According to HSE06 hybrid DFT, BiBaAs (P2₁/m) (lattice parameters set to BaSbAs values) has a calculated band gap of 0.0 eV.
At the HSE12s level, silicon (Si) (C2/m) (ε_[100] = +1%, uniaxial) shows a calculated band gap of 0.8 eV. Experimentally, unstrained Si (diamond, Fd-3m) has a band gap of 1.11 eV (298 K).
According to HSE06 hybrid DFT, molybdenum diphosphide (MoP₂) (C2/m) (9 GPa) has a calculated band gap of 0.0 eV. Measurements on MoP2 (orthorhombic Cmc21) at ambient pressure find a band gap of 0 eV (metallic, no gap).
At the HSE06 hybrid DFT level, ordered Mg₀.₄Cd₀.₆Se (R-3m) (shear strain of +5.4% between the [1-100] and [11-20] directions) shows a calculated band gap of 0.9 eV.
According to HSE06 hybrid DFT, B19 AuTi (Pmma) (+1.5% biaxial strain parallel to (001)) has a calculated band gap of 0.0 eV.
According to HISS, B2AsN (P-4m2) has a calculated band gap of 1.2 eV.
According to WC, InGaAlP3 (P3m1) (+1.5% biaxial strain in the (0001) plane) has a calculated band gap of 0.9 eV.
At the MS2 level, Li₅Se (P-62m) shows a calculated band gap of 0.0 eV.